Calculated properties

Compound, Space group, Case, Functional, Atomic volume [Å3/atom], experiment
cubic VCoGa₈, Pm-3m, -, r2SCAN meta-GGA, 17.4, -
rhombohedral Li₅Ni₂F₁₂, R3, -, r2SCAN+U, 9.5, -
tetragonal RbMn₂AsPo, I4mm, -, DFT (PBEsol), 26.0, -
cubic spinel Zn₂GeO₄, Fd-3m, -, DFT (PBE), 10.8, Zn2GeO4 (R-3): volume 13.41 Å³/atom (diffraction)
KOH·2H2O, I4mm, -, r2SCAN+rVV10, 8.6, -
SrMn2O4, Ama2, -, r2SCAN+U, 11.8, -
tetragonal BaPt₂Ga₂, I4/mmm, no spin, r2SCAN meta-GGA, 21.7, -
Mn2HgPo4, Fd-3m, -, r2SCAN meta-GGA, 32.5, -
AgNiF4, P21/c, -, r2SCAN meta-GGA, 11.9, -
hexagonal Sc₂Zr₆In, P-6m2, -, r2SCAN meta-GGA, 23.1, -
Lu2Hf2O7, P1, -, r2SCAN meta-GGA, 12.3, -
orthorhombic GaVO₄, Pnc2, no spin, r2SCAN meta-GGA, 9.8, -
monoclinic La₂NiWO₆, P2₁/c, -, r2SCAN meta-GGA, 12.6, -
orthorhombic BaHo₂NiO₅, Immm, -, DFT (PBE), 13.7, volume 13.48 Å³/atom (diffraction)
rhombohedral NaLi₂MoF₆, R3, -, r2SCAN+U, 11.7, -
CsK2As7, R3, -, r2SCAN meta-GGA, 36.7, -
LuBiF6, P-6, -, r2SCAN meta-GGA, 13.8, -
trigonal KBF₄, P-3m1, -, r2SCAN+rVV10, 15.7, KBF4 (Pnma): volume 13.97 Å³/atom (diffraction)
trigonal ZrTeSe, P3m1, -, r2SCAN+rVV10, 28.4, -
CsBaVSe4, P21/m, -, DFT (PBE), 35.8, -
hexagonal LuHSe, P-6m2, -, r2SCAN+rVV10, 15.4, -
CaCoO(AsO4), P-1, -, r2SCAN meta-GGA, 11.8, -
Cs2TlAlH6, C2/m, no spin, r2SCAN meta-GGA, 22.6, -
triclinic RbAu₂Br₇, P-1, -, r2SCAN+rVV10, 33.1, -
orthorhombic BaPO₃F, Pnma, -, r2SCAN+rVV10, 14.8, -
V3BC, P21/m, -, r2SCAN meta-GGA, 10.1, -
orthorhombic CaSn₂F₆, Ibam, -, DFT (PBE), 18.7, CaSn2F6 (P-1): volume 16.73 Å³/atom (diffraction)
tetragonal Mn₂TlAsTe, P4/nmm, -, r2SCAN+rVV10, 25.5, -
orthorhombic La(NH₂)Te, Pnma, -, r2SCAN+rVV10, 18.9, -
monoclinic CoV₂S₄, C2/m, -, r2SCAN meta-GGA, 16.2, -
orthorhombic CsCuHfTe₂Se, Cmcm, -, r2SCAN meta-GGA, 30.2, -
BiTeBr, P3m1, -, r2SCAN meta-GGA, 36.9, -